Calculated properties

According to r²SCAN+rVV10, the (010) surface of BaPd (Cmcm) has a surface energy per unit area of 0.45 J/m^2. At the Quantum ESPRESSO (PBE, equivalent core) level, H–Si–Si(O)(O)–H dimers at −0.5% strain shows a shift in 2p binding energy of the Si atom on the right of 2.52 eV. According to the study of doping limits (r²SCAN, against HSE06's band edges), orthorhombic Sr3WN4 (Pbca, no. 61) has a Fermi-level limit for hole doping, measured upward from the top of the valence band of 0.93 eV, a CBM energy minus n-type Fermi-level pinning energy of -0.20 eV and a larger of the doping-limit offsets EC − E_lim(n) and E_lim(p) − EV of 0.93 eV. According to r²SCAN+rVV10, Li8HgCd3Cl16 (C2/m) has a calculated band gap of 3.26 eV. According to DD-r²SCANH with spin-orbit coupling, tetragonal zircon BiVO4 has a difference between the lowest direct and fundamental band gaps (E_dir − Eg) in DD-r2SCANH of 0.00 eV. At the Quantum ESPRESSO (PBE, charged gate) level, H|Si5|Cl at −0.2% strain with 16.5×10¹² holes per cm² shows a gate voltage Vg of -1.41 V and a capacitive effective thickness of 1.79 nm. According to our DFT code (LDA), ⅔ I + ⅓ OLi on Ge(111) at −2% strain has an energy of grafting of -0.876 eV per site and a depth of the valence band maximum below the vacuum level of 4.10 eV. According to r²SCAN, the tetragonal LaRuSi3(100) surface (I4mm, no. 107) has a surface energy per unit area of 1.35 J/m^2. At the VASP (PBE) level, an isolated Hf atom in bulk Rh subjected to −1.4 GPa at 770 °C (remark: positive pressure is hydrostatic tension) shows a solute–vacancy exchange barrier of 0.964 eV, a ν0 of 2.43 THz, a solute diffusion activation energy of 3.10 eV and a log10 of the impurity diffusion coefficient in cm² s⁻¹ of -16.87. At the r²SCAN level, β-Li3TaO4 shows an electronic part of the relative permittivity at the r²SCAN level of 3.57. At the HSE06 level, rhombohedral Li10MgCd2H16 (R-3m, no. 166) shows a calculated direct band gap of 4.41 eV. According to r²SCAN+rVV10, hexagonal BaCuAs (P63/mmc, no. 194) has a volume of 24.7 Å^3/atom. At the HSE06+D3 level, trigonal MnBrCl (P3m1, no. 156) shows a formation enthalpy of -1.55 eV per atom. At the r²SCAN+rVV10 level, orthorhombic NaInSnO4 (Pnma, no. 62) shows a density ρ of 6.19 g/cc, an energy relative to competing phases of 32 meV atom⁻¹ and an atomisation energy per atom of 4.59 eV per atom. According to r²SCAN+rVV10, triclinic ZrSiS4 (P-1, no. 2) has a formation enthalpy of -1.25 eV per atom. At the GGA-PBE level, the antiperovskite Ce3InN(111) surface shows a surface energy per unit area of 1.10 J/m^2. At the r²SCAN level, NaAgSc2O4 (P-3m1) (remark: no self-trapped carrier was found) shows an EST (hole) of 0.00 eV. At the PET-OMat, on slabs that it relaxed and DFT didn't level, hexagonal GdOBr (P-6m2, no. 187) (face: (0 0 1)) shows a weighted surface energy of the Wulff shape (slabs relaxed by MLIP only) of 0.25 J/m^2, an area fraction of the dominant facet family in the Wulff shape (slabs relaxed by MLIP only) of 61 %, a flatness of the Wulff polyhedron from surface slabs optimised solely by an ML potential of 4.23, a Wulff shape elongation (slabs relaxed with an MLIP only) of 1, a sphericity Ψ of the Wulff construction from MLIP-relaxed slabs without DFT relaxation of 0.68 and a Wulff-shape A_{001}/A_total (MLFF-only slab relaxation) of 61 %. According to r²SCAN, hexagonal RaPtP (P-6m2, no. 187) has a volume of 25.5 Å^3/atom. According to HSE06, orthorhombic LiCu2I3 (Cmc21, no. 36) has a calculated band gap of 3.42 eV. At the VASP (PBEsol with hybrid band edges) level, ZnTe:P,S ([P] = 10^18.9 cm⁻³, [S] = 10^17.5 cm⁻³) grown at 900 °C with anion share 0.2 (remark: in holes, at the solubility limit) shows a base-10 logarithm of the doping limit per cm³ of 19.17. According to our DFT code (rVV10), SiGeO4-STF at T = 325 K and P = 8 bar (5% Cl2, bal. N2, swing to P_low = 0.02 bar) has a working capacity of 0.594 mmol/g. According to r²SCAN+rVV10, monoclinic MgCdCl4 (P2/m, no. 10) has a formation enthalpy of -1.82 eV per atom. Measurements on NbO(PO4) (P4/n) find a volume of 11.97 Å³/atom (298 K, diffraction). According to r²SCAN+rVV10, NbO(PO4) (P4/n) has a volume of 11.8 Å^3/atom. According to r²SCAN, the tetragonal ThRh2Ge2(103) surface (I4/mmm, no. 139) (remark: on (103), nearest to Rh) has an activation barrier Ea for dissociative adsorption of H2(g) calculated with the r2SCAN functional of 0.18 eV, an Ea(H2* dissociation, r2SCAN) of 0.34 eV, a transition-state energy ETS for dissociative adsorption of H2 (r²SCAN) of 0.18 eV and an EFS(H2 dissociation, adjacent fragments, r²SCAN) of 0.13 eV. According to r²SCAN, tetragonal Zr2As3Se (P4/nmm, no. 129) has a volume of 19.6 Å^3/atom. At the GGA-PBE level, ZrHgCdIn (Pmmm) shows a formation enthalpy of -0.22 eV per atom. At the r²SCAN level, orthorhombic Ce2CoGe (Amm2, no. 38) shows a maximum local magnetic moment of 0.87 μB, a μ0M of 0.00 T, an unsigned degree of spin polarisation at EF of 0.0 % and a ferromagnetic stabilization energy relative to the lowest competing magnetic order of -9 meV per magnetic atom. In experiments on MgTiO3 (R-3), the band gap is 3.7 eV (geikielite). According to HSE06, ilmenite-type MgTiO3 has a calculated direct band gap of 5.34 eV. In the lab, CuScS2 (P3m1) shows a band gap of 2.05 eV (powder, diffuse reflection spectroscopy). According to r²SCAN+rVV10, trigonal CuScS2 (P3m1, no. 156) (spin-paired calculation) has a calculated band gap of 1.05 eV. At the VASP (PBE) level, NV⁻ in diamond at (+1, +0.5, 0)% strain shows a zero-field splitting D of 2848 MHz and a ¹³C anisotropic hyperfine parameter b (C1 site) of 26.5 MHz. According to HSE06, tetragonal Sr3GeO5 (P4/ncc, no. 130) has a calculated band gap of 4.63 eV.